We ran rev-vdW-DF2 on BaCuAs (P6$_{3}$/mmc) (remark: doubtful: it includes the strain energy of another functional's geometry) and found that its formation energy is -0.81 eV/atom.
When Zr$_{3}$SiB (Cmcm) is calculated with r2SCAN, the N(E) within ~0.4 eV of E$_{F}$ is 0.717 states/eV per atom.
When Sr$_{2}$LiCuP$_{2}$ (Pmm2) (superlattice, 1/1 stacking) is calculated with HSE12, the bulk modulus K is 56 GPa.
In experiments on TiSe2 (P-3m1), the volume is 21.60 Å³/atom (diffraction). When TiSe2 (Fd-3m) is calculated with GFN1-xTB (tight binding), the average volume per atom is 20.8 Å3/atom.
When TaVSi$_{4}$ (P4/nmm) (superlattice, 2/2 stacking) is calculated with BLYP, the N(E) within ~0.4 eV of E$_{F}$ is 0.380 states/eV per atom.
We ran PBEsol on Mg$_{4}$Co$_{2}$Zn$_{3}$Cd$_{3}$ (R$\bar{3}$m) (superlattice, 2/2 stacking) and found that its N(E) within ~0.4 eV of E$_{F}$ is 0.531 states/eV per atom and its spin polarisation in the vicinity of the Fermi level is -15.38 %.
Measurements on CdTiO3 (hexagonal, R-3) find a formation enthalpy of -1186.6 kJ/mol (298 K). We ran PBEsol on CdTiO$_{3}$ (cadmium titanate) (R3c) and found that its formation energy is -2.30 eV/atom.
We ran OFR2 on Cu5Au5Sn2 (P21) (2 + 2 superlattice) and found that its N(E) within ~0.4 eV of E$_{F}$ is 0.286 states/eV per atom.
We ran PBEsol+SOC on a 2D sheet of PbAt$_{2}$ (bilayer, 180° twist, At on top of Pb) and found that its valence band maximum below the vacuum level is 5.08 eV.
We ran PBEsol+D3 on Al$_{2}$Ga$_{2}$N$_{2}$PAs (Amm2) (superlattice, 1/1 stacking) and found that its N(E) within ~0.4 eV of E$_{F}$ is 0.097 states/eV per atom.
When YZnAsO (P4/nmm) is calculated with r2SCAN, the onset of the high-absorption region (α ≥ 10/μm) is 2.696 eV, the 589 nm reflectivity is 31.20 %, the n at 589 nm is 3.531, the extinction coefficient κ (λ = 589 nm) is 0.010, the n at 193 nm is 1.228 and the extinction coefficient κ (λ = 193 nm) is 1.889.
When Ca2Mg4Se3S3 (P2/m) (1 + 1 superlattice) is calculated with HSE06, the average volume per atom is 20.7 Å3/atom.
We ran GAM on Fe2CoNi4W (P4/mmm) (2 + 2 superlattice) and found that its net spin moment is 0.85 μB/atom.
Measurements on SnO2 (P42/mnm) find a volume of 11.91 Å³/atom (diffraction). We ran PBEsol on rutile tin dioxide and found that its average volume per atom is 12.2 Å3/atom.
In experiments on AlN (P63mc), the volume is 10.43 Å³/atom (diffraction). When cubic aluminum nitride (F$\bar{4}$3m) is calculated with r2SCAN, the average volume per atom is 10.4 Å3/atom.
When ScTlCu$_{2}$O$_{4}$ (P$\bar{6}$m2) (superlattice, 2/2 stacking) is calculated with r2SCAN, the formation energy is -1.63 eV/atom.